Computed values

Calculations on MnFe₆Pt₂Pd (space group P4mm, #99) (-0.5% uniaxial strain along [001]) with SevenNet-l3i5 (machine-learned potential) (remark: doubtful: it relaxed to a cell whose proportions differ from the given one's by over 8%) yield a volume of 13 Å³ per atom.

Calculations on 24R-SiC (space group R3m) (-0.75% biaxial strain in the (0001) plane) with DFT (PBEsol) yield a computed band gap of 1.6 eV. When unstrained SiC (24R, R3m) is measured, the band gap is 2.73 eV (8 K, exciton energy gap).

Calculations on Pb₂SnTiO₆ (space group P2₁/c, #14) with DFT (PBE) (remark: doubtful: it includes the strain energy of another functional's geometry) yield a formation energy of -1.9 eV per atom.

With r2SCAN meta-GGA, we obtain for CrFeO₃ (space group R32, #155) a largest spin moment on one atom of 3.999 μB.

Calculations on antiperovskite Ca₃SnO (+2.25% uniaxial strain along [001]) with DFT-LDA yield a volume of 22 Å³ per atom. When unstrained Ca3SnO (Pm-3m) is measured, the volume is 22.59 Å³/atom (diffraction).

Calculations on PbF2 (space group P41212) with r2SCAN meta-GGA (remark: doubtful) yield a hole mass (harmonic mean over directions) of 3.312 m_e.

Calculations on lutetium orthoaluminate (LuAlO₃) (space group Imma, #74) (+1.5% shear strain between [100] and [010]) with r2SCAN meta-GGA yield a mean electron effective mass of 0.69 electron masses.

Calculations on HgZn₄S₃Se₂ (space group Cm, #8) (-2% biaxial strain in the (0001) plane) with DFT (PBEsol) yield an energy relative to the unstrained cell of 7.235 meV/atom and a mean in-plane stress, positive in tension of -2.601 GPa.